DFT results

LuScS2Br2, sheet by N12-SX -> calculated widest gap near the Fermi level 3.394 eV, calculated gap between filled and empty levels 3.394 eV
CdAs2 (space group I4122) by DD-PBE0 -> calculated widest gap near the Fermi level 0.707 eV, calculated gap between filled and empty levels 0.707 eV [experiment: band gap 1.0 eV (tetragonal)]
B-diniobium pentoxide by HSE -> calculated widest gap near the Fermi level 4.040 eV, calculated gap between filled and empty levels 4.040 eV [experiment: Nb2O5 (orthorhombic T-phase, Pbam): band gap 3.42 eV (powder, UV-vis spectroscopy)]
InGaZnO4 (space group R3m), Sc substituting for In, 1 in 4 by GGA-PBEsol -> calculated widest gap near the Fermi level 1.483 eV, calculated gap between filled and empty levels 1.483 eV [experiment: undoped InGaZnO4 (phase not stated): band gap 3.4 eV]
orthorhombic MgCu2SiS4 (space group Pmn21, orthorhombic), point defect Ge_Mg, site fraction 1/4 by ωB97X -> calculated widest gap near the Fermi level 7.298 eV, calculated gap between filled and empty levels 7.298 eV [experiment: undoped MgCu2SiS4 (orthorhombic, Pmn21): band gap 3.2 eV]
triclinic Fe3Al2Si3 (space group P-1, triclinic) by HSE -> calculated widest gap near the Fermi level 0.989 eV, calculated gap between filled and empty levels 0.989 eV [experiment: band gap 0.18 eV (polycrystal, Arrhenius plot of resistivity)]
triclinic Na3Sr3La3O2F16 (space group P1, triclinic), distant pair by GGA-PBEsol -> calculated widest gap near the Fermi level 4.634 eV, calculated gap between filled and empty levels 0.403 eV
CaBiBS4 (space group P-1) by LMBJ -> calculated widest gap near the Fermi level 2.604 eV, calculated gap between filled and empty levels 2.604 eV
tetragonal Li2HgBr4 (space group I-42m, tetragonal) by HISS -> calculated widest gap near the Fermi level 4.137 eV, calculated gap between filled and empty levels 4.137 eV
monoclinic Sc2GaAlN4 (space group Pm, monoclinic), neutral point defect Va_Sc (site 1 of 2), 32-site supercell by r²SCAN -> calculated widest gap near the Fermi level 1.676 eV, calculated gap between filled and empty levels 0.697 eV
trigonal Sc2In3AlN6 (space group P31m, trigonal) by HSE -> calculated widest gap near the Fermi level 2.505 eV, calculated gap between filled and empty levels 2.505 eV
orthorhombic PbHgZn2Te4 (space group Pmm2, orthorhombic), neutral point defect Hg_Pb, 32-site supercell by HISS -> calculated widest gap near the Fermi level 1.343 eV, calculated gap between filled and empty levels 1.343 eV
inverse perovskite Ca3SnO, point defect Cu_Ca, site fraction 1/21 by HSE -> calculated widest gap near the Fermi level 0.370 eV, calculated gap between filled and empty levels 0.000 eV
tetragonal Ga4NPAs2 (space group P-4m2, tetragonal) by HSE -> calculated widest gap near the Fermi level 0.736 eV, calculated gap between filled and empty levels 0.736 eV
tetragonal In4GaP4As (space group I-4m2, tetragonal) by HSE -> calculated widest gap near the Fermi level 1.214 eV, calculated gap between filled and empty levels 1.214 eV
monoclinic Sn3PtS4Se4 (space group Pm, monoclinic), point defect Al_Sn (next to 3 S and 3 Se), site fraction 1/6 by r²SCAN -> calculated widest gap near the Fermi level 0.692 eV, calculated gap between filled and empty levels 0.000 eV